Computed values

With HSE06, we obtain for a two-dimensional (2D) nanosheet of MoW$_2$SeS$_5$ a calculated band gap of 2.3 eV.
With PBEsol, we obtain for a neutral C$_{i}$ center in tetragonal CsO$_2$ (space group I4/mmm, No. 139) (under -2% of biaxial strain in the (001) plane, 24-atom cell) a largest shift of a host atom of 1.990 Å.
With CHGNet 0.3.0 (machine-learned potential), we obtain for the (10-10) surface of NiAs-type NiTe (space group P63/mmc) (13.8 Å film) a surface energy of 0.3 J/m2.
With PBEsol, we obtain for a neutral V$_{Te}$ center in a sheet of SnPtTeSSe$_2$ (36-atom cell, from the pure elements) a formation energy of 1.6 eV.
With vdW-DF-cx, we obtain for the (001) surface of marcasite FeTe2 (space group Pnnm) (3.9 Å film) (remark: doubtful) a density of states within about 0.2 eV of the Fermi level of 1.028 states/eV per atom.
With r²SCAN, we obtain for diamond cubic Si(001) surface (8.2 Å film, hydrogen-capped) a calculated band gap of 1.7 eV. As measured, bulk Si (diamond structure, Fd-3m) has a band gap of 1.12 eV.
Calculations on Sc substituting for Hf in MoSi2-type Hf2Cu (space group I4/mmm) (1 in 18) with PBE yield a density of states within about 0.4 eV of the Fermi level of 0.605 states/eV per atom.
With PBE+D3, we obtain for a Ge$_{Ga}$ center (next to 1 Ga and 3 S) in trigonal InGa$_3$Se$_2$S$_2$ (space group P3m1, No. 156) (8.33% Ge) (remark: doubtful: the moment doesn't fit the electron count, so bands are partly filled on this k-mesh) a net spin moment of the cell of 0.664 μB and a largest spin moment on one atom of 0.118 μB.
Calculations on a two-dimensional (2D) nanosheet of trigonal HfNb$_3$S$_8$ (space group P$\bar{3}$m1, No. 164) (1 layer) with PBE+D3(BJ) yield a mean distance to the nearest neighbour of 2.483 Å, a height between the outermost atoms of 3.072 Å and a lattice constant a of 6.796 Å.
With PBE, we obtain for a two-dimensional (2D) nanosheet of orthorhombic ordered W$_{0.5}$Mo$_{0.5}$S$_2$ (space group Pmma, No. 51) (1 layer) (remark: doubtful: it includes the strain energy of another functional's geometry) a formation energy of -0.9 eV/atom.
Calculations on orthorhombic Th$_2$CeO$_6$(001) surface (space group Immm, No. 71) (17.5 Å film) with r2SCAN+D4 yield an ionization energy of 4.6 eV.
With PBEsol, we obtain for the (11-20) surface of Ga2AlAsSb2 (space group P3m1) (8.5 Å film) an electron affinity of 4.1 eV.
Calculations on monoclinic TiSn$_3$S$_7$Se (space group Cm, No. 8) with PBE+D3(BJ) yield a hole mass (harmonic mean over directions) of 0.657 m_e.
Calculations on monoclinic LiAsSe$_2$(110) surface (space group C2/m, No. 12) (5.4 Å film) with HSE06+D3(BJ) yield a calculated smallest direct gap of 0.656 eV. In experiments on bulk LiAsSe2 (Cc), the band gap is 1.06 eV (powder).
With PBEsol, we obtain for a Si$_{Ga}$ center in trigonal In$_2$GaTe$_2$Se (space group P3m1, No. 156) (1 in 4) a substitution energy of 0.9 eV.
Calculations on trigonal HfTa$_2$C$_3$(10$\bar{1}$0) surface (space group P$\bar{3}$m1, No. 164) (11.0 Å film) with PBE yield a work function of 4.4 eV.